DFT results

Crystal, Symmetry, Case, Theory, Remark, Result, measured
cesium magnesium bromide (Cs2MgBr4), Pnma, -, DFT-r2SCAN, -, bulk modulus 10 GPa, -
Zn2SiSe4, I-4, neutral V_{Zn} defect, r2SCAN+rVV10, -, change in total cell magnetization due to one vacancy 2 μ_B, -
magnesium zirconium nitride (MgZr2N), R-3m, -, DFT-r2SCAN, -, volume 18 Å3/atom, -
Tl6Si2O7, P-3, -, r2SCAN+rVV10, -, bulk modulus 24 GPa, -
strontium tin oxide (Sr2SnO4), Pbam, -, DFT-HSE06, -, calculated lowest direct bandgap 4.21 eV; calculated electronic band gap Eg with SOC included 4.12 eV, "Sr2SnO4 (Cmce): optical gap 4.6 eV (roughly, at an unstated temperature, by optical absorption)"
BaV2O6, Pnma, -, DFT-r2SCAN, -, crystal density 4.52 g/cm3; E_hull (compound itself excluded from the hull) 33 meV per atom; crystal binding energy relative to isolated atoms 5.97 eV/atom, -
Ba-Ni-Cu compound BaNi2Cu3, P6/mmm, -, RPBE, on (11−21), potential of zero charge (RPBE) -1.98 V; EDL capacitance calculated with the RPBE functional 15.3 μF/cm², -
hafnium zirconium oxide (HfZr3O), R3, -, r2SCAN+rVV10, -, net spin moment 0.0 Bohr magnetons per atom, -
Ca-Pd-Zn compound CaPdZn, Pnma, -, BEEF-vdW, -, E_form -0.7 eV/atom, -
Sr-Ni-Cu compound Sr2Ni5Cu12, R-3m, -, DFT-r2SCAN, -, net spin moment 0.1 Bohr magnetons per atom, -
kesterite-type Cu2ZnSiSe4, -, -, DFT-HSE06, -, calculated band-gap energy 2.0 eV, "Cu2ZnSiSe4 (wurtz-stannite, Pmn21): band gap 2.2 eV (300 K, indirect)"
iron rhodium germanide (Fe3Rh4Ge), P4/mmm, -, DFT-r2SCAN, -, calculated band-gap energy 0.0 eV, -
strontium cadmium zinc phosphide (Sr16CdZn7P16), P1, -, HSEsol, -, calculated band-gap energy 1.5 eV, -
hexagonal perovskite Ba3MgRu2O9, -, -, DFT-r2SCAN, -, E_form -2.3 eV/atom, -
strontium aluminum oxide (SrAl2O4), P21, -, DD-r2SCANH with spin-orbit coupling, -, calculated band-gap energy 8.1 eV, optical gap 6.5 eV (onset of fundamental absorption in VUV spectra)
MnGe2S4, R-3m, -, r2SCAN+rVV10, -, E_form -0.5 eV/atom, -
GeVTe6, C2/m, -, r2SCAN+rVV10, -, net spin moment 0.0 Bohr magnetons per atom, -
BiTi2O6, P-31m, -, DFT-r2SCAN, -, E_form -2.6 eV/atom, -
Ho-Rh-Ga compound Ho4RhGa12, Im-3m, -, DFT-r2SCAN, -, crystal density 8.61 g/cm3; E_hull (compound itself excluded from the hull) 0 meV per atom; density of states at the Fermi energy 0.27 per eV per atom, -
Mg3Fe3(AsO4)4, P21/c, -, r2SCAN+U, -, highest magnetic moment on any atom 3.43 μ_B; saturation magnetization 0.00 T; energy change from FM to the most stable non-FM ordering -6 meV per magnetic atom, -
rubidium yttrium selenide (RbYSe2), R-3m, -, r2SCAN+rVV10, -, calculated lowest direct bandgap 3.07 eV, -
dreyerite (BiVO4), -, -, r2SCAN+rVV10, -, volume 14 Å3/atom, volume 14.63 Å³/atom (diffraction)
Zr-Ni-Al compound Zr2NiAl3, R-3m, (21-31) slab, r2SCAN+rVV10, -, work function 3.9 eV, -
zinc tin oxide (Zn2SnO4), P4122, -, r2SCAN+rVV10, -, crystal density 6.46 g/cm3; E_hull (compound itself excluded from the hull) 2 meV per atom; crystal binding energy relative to isolated atoms 4.36 eV/atom, "Zn2SnO4 (spinel, Fd-3m): density 6.393 g/cm³ (X-ray density)"